First-principles data

We ran DFT-PBEsol on Al4NiRu (I4/mmm, no. 139) (-0.5% biaxial strain in the (001) plane) and found that its cell volume per atom is 15.7 A^3/atom.
We ran DFT-PBEsol on Ag5PS4I2 (Amm2) and found that its cell volume per atom is 23.0 A^3/atom.
When 33R-SiC is calculated with DFT (LDA), the cell volume per atom is 10.2 A^3/atom. In the lab, SiC (P3m1) shows a volume of 10.33 Å³/atom (diffraction).
We ran PET-OMAD-S (machine-learned potential) on Y2Sc3N5 (I4/mmm, no. 139) and found that its cell volume per atom is 12.5 A^3/atom.
We ran PET-OMat-S (machine-learned potential) on TaWN2 (P-3m1) and found that its cell volume per atom is 10.6 A^3/atom.
We ran PET-MAD-S 1.6 (machine-learned potential) on Hf4CN3 (Cmmm, no. 65) (+0.5% biaxial strain in the (001) plane) and found that its cell volume per atom is 11.9 A^3/atom.
We ran DFT-PBEsol on ordered In0.75Al0.25P (Cm, no. 8) and found that its cell volume per atom is 24.0 A^3/atom.
We ran DFT-r2SCAN on MgF2 (Pa-3, no. 205) (at 10 GPa) and found that its cell volume per atom is 9.3 A^3/atom. As measured, MgF2 (P42/mnm) at ambient pressure has a volume of 10.88 Å³/atom (diffraction).
We ran DFT-PBEsol on Ni6FeMn (P4/mmm, no. 123) and found that its cell volume per atom is 10.7 A^3/atom.
When Al3PAsSb (P3m1) is calculated with PET-OMAD-S+D3(BJ) (machine-learned potential), the cell volume per atom is 23.2 A^3/atom.
We ran DFT-PBEsol on ZrSnCa2O6 (Fm-3m, no. 225) (at 5 GPa) and found that its cell volume per atom is 13.0 A^3/atom.
When FeCrNa2F6 (C2/m, no. 12) is calculated with DFT-PBE, the cell volume per atom is 12.5 A^3/atom.
When Nb5TaP6 (R32, no. 155) (at 3 GPa) is calculated with DFT-r2SCAN, the cell volume per atom is 15.7 A^3/atom.
We ran MACE-MPA-0 (machine-learned potential) on CdNa (Pmmn, no. 59) (remark: doubtful: it relaxed to a cell whose proportions differ from the given one's by over 8%) and found that its cell volume per atom is 26.5 A^3/atom.
We ran DFT-PBEsol on InScO3 (R32, no. 155) and found that its cell volume per atom is 12.1 A^3/atom.
When BiSbSeTe2 (C2/m, no. 12) is calculated with PBE+D3(BJ), the cell volume per atom is 30.6 A^3/atom.